Computed values

Within PBEsol, orthorhombic TiNiGe2 [Pmn2_1, #31] is found to have a V/N of 14.3 Å³ per atom.
Br substituting for Te (next to 2 Mo and 1 W) in a sheet of WMoTe4 (12.5% Br) was studied in PBEsol, where its geometric thickness (center to center of the outermost atoms) equals 4.009 Å, its average of the 3 shortest interatomic distances from the doping site equals 2.582 Å and its relative change in area per atom equals -1.994 %.
The neutral point defect V_O in a sheet of H2CdO2 (35-atom cell) was studied in TPSS (remark: doubtful), where its E_vac − E_CBM equals 1.53 eV.
The neutral point defect Ni_Ti in tetragonal BeTiNi2 [P4/mmm, #123] (32-atom cell, from the pure elements) was studied in PBEsol, where its E_form equals -0.39 eV.
Within PET-MAD-S 1.6 (machine-learned potential), the neutral point defect V_Sc (next to 4 Al, 3 Cu and 1 Ir) in rhombohedral Sc4IrCuAl2 [R-3m, #166] (under +0.5% of biaxial strain in the (0001) plane ({111} on the underlying cubic axes), 32-atom cell, from the pure elements) is found to have an E_form of 1.87 eV.
Within PBE+D2, the point defect Fe_Ga (site 2 of 2) in 2H ε-GaSe (1 in 16) (remark: doubtful: it includes the strain energy of another functional's geometry) is found to have a substitution energy E_sub of 2.05 eV.
Within PBE, the neutral point defect O_i in trigonal TaWSSe3 [P3m1, #156] (24-atom cell) (remark: doubtful: the average over energy may be far from the value at the Fermi level itself, and can even change the other way) is found to have a density of states N(E) averaged over approximately E_F ± 0.4 eV of 0.235 states/eV per atom.
K2BiAsSnS6 [P3] was studied in MACE-MPA-0 (machine-learned potential), where its V/N equals 27.7 Å³ per atom.
The (100) surface of Pd2Ni5 [C2/m] (12.0 Å film) was studied in PBEsol, where its net spin moment equals 0.61 μ_B/atom.
Within PBE, the (100) surface plane of orthorhombic NbMoSi4 [Cmmm, #65] (6.9 Å film) is found to have a density of states N(E) averaged over approximately E_F ± 0.2 eV of 0.794 states/eV per atom.
Within LDA, VRu2IrO8 [Pm] is found to have a net spin moment of 0.03 μ_B/atom.
As measured, SnO2 (rutile, P42/mnm) has an ionisation energy of 8.5 eV. The (0001) surface of SnO2 [P3121] (8.3 Å film) was studied in HSE06@PBE, where its ionisation energy equals 8.73 eV.
The (110) surface plane of cubic CsKS [F-43m, #216] (8.2 Å film) was studied in PBE+D3(BJ), where its ionisation energy equals 3.24 eV.
Experimentally, WSi2 (P6222) has a = 4.614, c = 6.414 Å (hexagonal). Within PBEsol, hexagonal WSi2 [P6222] is found to have a unit cell dimension a of 4.576 Å and a unit cell dimension c of 6.603 Å.
A 2D sheet of orthorhombic Ti2N2ClBr [Pmm2, #25] (1 layer) was studied in LDA, where its ΔE_f equals -1.86 eV per atom.
Within PBE+D4, a 2D sheet of rhombohedral ordered InTe0.5Se0.5 [R3m, #160] (1 layer) (remark: doubtful) is found to have an ionisation energy of 5.30 eV.
Within PBEsol, a (001) thin film of CrO2 (about 7 Å thick, with Se for the outermost O) is found to have an electron work function of 4.70 eV.
hexagonal Ca3Ag3As2P [P-62c, #190] was studied in PBEsol, where its V/N equals 20.1 Å³ per atom.
Within PBEsol, the (11-20) surface of Ga2AlSbAs2 [P3m1] (4.1 Å film) is found to have an E_vac − E_CBM of 3.74 eV.
The point defect S_Se (3-fold site) in rhombohedral Mo6TlSe8 [R-3, #148] (1 in 16) was studied in LDA (remark: doubtful: it includes the strain energy of another functional's geometry), where its substitution energy E_sub equals -0.74 eV.
rhombohedral ordered GeTe0.25S0.75 [R3m, #160] was studied in PBEsol (remark: doubtful: the cell and its end members may not have kept one structure), where its formation energy referenced to the R3m phases of GeTe and GeS equals 56.32 meV atom⁻¹.
The (11-20) surface plane of rhombohedral ordered AlP0.5As0.5 [R3m, #160] (3.9 Å film) was studied in HSE06, where its theoretical smallest direct gap equals 2.953 eV.
The neutral point defect Al_Zr in rhombohedral Al4Zr2C5 [R-3m, #166] (44-atom cell, from the pure elements) was studied in MACE-MPA-0 (machine-learned potential), where its E_form equals 3.43 eV.
Within PBE0@PBE, a 2D sheet of trigonal HfZr2Se6 [P-31m, #162] (2 layers) is found to have an ionisation energy of 6.24 eV.